First-principles data

| Compound | Space group | System | lab value | Theory | Remark | Result |
|---|---|---|---|---|---|---|
| ordered AlSe<sub>0.75</sub>S<sub>0.25</sub> | P3m1, #156 | neutral Se vacancy (V<sub>Se</sub>) (site 3 of 3), 32-atom simulation cell, with respect to the elemental phases | - | PBE+D3 | - | E<sub>f</sub> 3.4 eV |
| SnGe2Te3 | Cm | (010) surface, 8.6 Å film | - | HSE06 | - | IP 5.0 eV |
| La<sub>3</sub>Y<sub>3</sub>Nb<sub>2</sub>O<sub>14</sub> | C2, #5 | - | - | WC | doubtful: it includes the strain energy of another functional's geometry | E<sub>f</sub> -3.4 eV/atom |
| YAlO3 | R-3c | - | YAlO3 (P63/mmc): volume 12.34 Å³/atom (diffraction) | SCAN | - | atomic volume 10 Å³/atom |
| HgTe | F-43m | (110) surface, 13.8 Å film | - | r2SCAN | - | mean nearest-neighbor separation 2.779 Å; distance between the top and bottom atomic planes of the slab 12.13 Å; separation of the closest pair of atoms 2.774 Å |
| PdS<sub>2</sub> | Pbca, #61 | substitutional Cu impurity at the Pd site (Cu<sub>Pd</sub>), site fraction 1/8 | - | LDA | doubtful: it includes the strain energy of another functional's geometry | energy of substitution 0.5 eV |
| TiCu2Al | P4mm | (110) surface, 10.3 Å film | - | PBEsol | doubtful: it includes the strain energy of another functional's geometry | E<sub>surf</sub> 2.0 J/m^2 |
| Pb3STe2 | I4/mmm | (100) surface, 4.5 Å film | - | r²SCANh | - | IP 5.1 eV |